Simulation summary

Formula, Symmetry, Case, Theory, Remark, Result, measured
BaCdSe2 (barium cadmium selenide), Pnma, "gap: HSE06, wavelength: 2000, pitch: 900, height: 1000", "Meep, on r²SCAN+rVV10 with the gap of HSE06", -, zone efficiency of a planar lens at 2000 nm 58.4 %, -
Ag3O (silver oxide), P-31m, -, DFT (r2SCAN), -, "300 K resistivity of 8-nm-wide square nanowires from r2SCAN, corrected for spin-orbit interaction where applicable 106.6 μΩ-cm; r2SCAN Drude scattering time τ of electrons at 300 K, including any SOC correction 28.2 fs; phonon-limited resistivity at 77 K from the Ziman formula (r2SCAN, including any spin-orbit correction) 8.36 μΩ-cm; r2SCAN plasma energy including any spin-orbit correction 1.76 eV; r2SCAN phonon-limited temperature coefficient of resistivity α at 300 K with any correction for spin-orbit coupling 0.381 % per K; resistivity anisotropy ρ_max/ρ_min (r2SCAN, with any spin-orbit correction) 1.58", -
CaGa2O4, Fd-3m, -, r²SCAN+U, -, V/N 12 Å³ per atom, CaGa2O4 (P21/c): volume = 13.29 Å³/atom (diffraction)
DyFe2Al, P-3m1, -, r²SCAN+DMFT at 600 K with a fixed double counting, 4f levels left out, "light transmittance τv (metal film, thickness 10 nm, DMFT) 24 %; paramagnetic gap from the DMFT optics calculation 0.0 eV; conductivity spectral weight from 0 to 0.5 eV in DMFT, normalised to its band-theory value 93 %; α(5000 nm) from DMFT 25.0 per μm; DMFT reflectance at 5000 nm 82 %; share of incident solar energy absorbed by a flat surface in DMFT 38.5 %", -
NiCoS4 (nickel cobalt sulfide), P21/c, (010) surface, DFT (r2SCAN), -, surface energy 0.5 J m⁻², -
scheelite-type CaZnF4, -, -, PBE0, -, calculated minimum direct energy gap 8.39 eV; crystallographic density Dx 3.87 g/cm^3; energy above the lowest-energy combination of other phases 7 meV per atom, -
cubic CdO2, Pa-3, (100) surface, DFT (r2SCAN), -, VBM depth below vacuum 4.8 eV, -
Mn2Ni5Ge, P4/mmm, -, DFT (r2SCAN), -, crystallographic density Dx 8.52 g/cm^3; energy above the lowest-energy combination of other phases 49 meV per atom; cohesive energy (E_coh) 4.42 eV per atom; electronic DOS g(EF) 0.61 per eV per atom, -
Pb4Bi intermetallic, R-3m, -, "r²SCAN, intrinsic part, bands filled at 300 K", -, collinear spin Hall conductivity from r2SCAN with spins parallel to the spin current 17 ħ/e S/cm; spin Hall conductivity σSH from the r2SCAN meta-GGA 95 ħ/e S/cm, -
TlFeMo2O8 (thallium iron molybdenum oxide), Pnma, -, r²SCAN+U, -, V/N 16 Å³ per atom, -
CaYCo4 intermetallic, F-43m, -, DFT (r2SCAN), -, maximum local magnetic moment 1.68 Bohr magnetons; magnetization 0.62 T; abs((N_↑ − N_↓)/(N_↑ + N_↓)) at EF 81 %, -
ScHf5 intermetallic, P-62m, -, DFT (r2SCAN), -, bulk modulus K 100 GPa, -
LaPd2Si (lanthanum palladium silicide), Cmcm, -, DFT (r2SCAN), -, V/N 20 Å³ per atom, -
RbLa2Ti2TaO10, P4mm, -, DFT (r2SCAN), -, net spin moment 0.0 μB/atom, -
Re3Fe13 intermetallic, Amm2, (120) surface, DFT (r2SCAN), -, surface energy 2.9 J m⁻², -
AgIn2AsTe2, Cc, -, "an independent-particle absorption spectrum (r²SCAN, shifted to HSE06's gap)", -, calculated absorption onset relative to the band gap 0.11 eV; birefringence at 589 nm 0.250; refractive index at 589 nm 3.72, -